Q: What does PBEsol give for Co2PdGe (space group Fm-3m) (on the lattice of Co2NiGe)?
A: The calculated band-gap energy is 0.00 eV.

Q: What does PBEsol give for PtNiAgCu₅ (space group Pmm2, #25)?
A: The calculated band-gap energy is 0.00 eV.

Task: estimate the PBE result for wurtzite CdS (space group P6₃mc, #186) (uniaxial strain ∥ [0001]: +2.4%).
Answer: calculated band-gap energy 1.14 eV
As measured, unstrained CdS (P63mc) has a band gap of 2.4 eV (bulk).

Q: What does LDA give for a nanosheet of ScSbSeTe₂ (lattice fixed to that of AsSbSeTe₂)?
A: The calculated band-gap energy is 0.90 eV.

Q: What does HSE06 give for GaAlAsBi (space group I2₁2₁2₁, #24)?
A: The calculated band-gap energy is 0.55 eV.

Q: What does B3LYP give for Ba₂ZrSnO₆ (space group Fm3̄m, #225) (at 5 GPa)?
A: The calculated band-gap energy is 6.19 eV.
In experiments on BaZr0.5Sn0.5O3 (alloy, Pm-3m) at ambient pressure, the band gap is 4.2 eV (UV-vis diffuse reflectance at room temperature).

Task: estimate the revTPSS result for Hf2PdH2 (space group I4/mmm) (+3% biaxial strain in the (001) plane).
Answer: calculated band-gap energy 0.00 eV

Task: estimate the PBE result for MgSnGe₂N₄ (space group Cm, #8).
Answer: calculated band-gap energy 0.85 eV

Q: What does HSE03 give for ordered CdSnAs₀.₅P₁.₅ (space group Pc, #7)?
A: The calculated band-gap energy is 0.28 eV.

Task: estimate the rev-vdW-DF2 result for ordered GeS₀.₂₅Se₀.₇₅ (space group Pm, #6) (uniaxial strain ∥ [010]: -2.25%).
Answer: calculated band-gap energy 0.79 eV
Measurements on GeS0.25Se0.75 (alloy, Pnma) find a band gap of 1.27 eV (nanostructure, diffuse reflectance).

Q: What does AM05 give for ordered Mg₀.₂₅Cd₀.₇₅O (space group P3m1, #156) (+1% axial strain along [0001] at fixed cross-section) (remark: doubtful: the gap is so narrow that the bands may be crossed or inverted)?
A: The calculated band-gap energy is 0.13 eV.

Task: estimate the HSE06@PBE result for ordered ZnS₀.₈Se₀.₂ (space group Imm2, #44).
Answer: calculated band-gap energy 2.91 eV